Formula & Space group & Case & Theory & Remark & Result & experiment \\
\hline
WPt & P4/mmm & -1.5% uniaxial strain along [110] & GGA-PBE & - & lattice constant a 2.730 Å; lattice constant c 4.167 Å; density 20.27 g/cm³; mean distance to the nearest neighbour 2.730 Å; shortest distance from Pt to its first shell of neighbours 2.730 Å; longest distance from Pt to its first shell of neighbours 2.856 Å & - \\
dibismuth tritelluride & No. 166 & - & PBE+D3(BJ) & - & volume 33 Å³/atom & volume 33.95 Å³/atom (diffraction) \\
Cd2SSe & No. 166 & - & PET-MAD-S 1.6 (machine-learned potential) & - & lowest optical phonon at the zone centre (negative if imaginary) 56.92 cm⁻¹ & - \\
BaCaSb4O12 & No. 162 & biaxially strained by +1.6% in the (0001) plane, cell otherwise fixed & GGA-PBEsol & - & computed band gap 2.6 eV & - \\
CoNiSi2 & No. 31 & - & GGA-PBEsol & - & density of states within about 0.2 eV of the Fermi level 0.333 states/eV per atom & - \\
Li2VNbO6 & No. 148 & - & PBE+U & - & computed band gap 1.5 eV & - \\
MgFeTi2O6 & No. 1 & - & r²SCAN & - & net moment 0.0 μB/atom & - \\
La2MnAlO6 & P4/mmm & at 12 GPa & HSE & doubtful & largest spin moment on one atom 3.295 μB & - \\
SnSi2 & No. 139 & - & LDA & - & volume 19 Å³/atom & - \\
Ba2PbSnO6 & No. 123 & - & GGA-PBEsol & - & volume 15 Å³/atom & - \\
MgZnO2 & P4mm & - & GGA-PBEsol & - & lattice constant a 3.004 Å; lattice constant c 12.71 Å; density 5.285 g/cm³; mean distance to the nearest neighbour 2.110 Å; shortest distance from Mg to its first shell of neighbours 2.095 Å; longest distance from Mg to its first shell of neighbours 2.124 Å & - \\
WO3 & P4/nmm & - & PET-MAD-S 1.6 (machine-learned potential) & without LO-TO splitting & top optical phonon 1023 cm-1 & - \\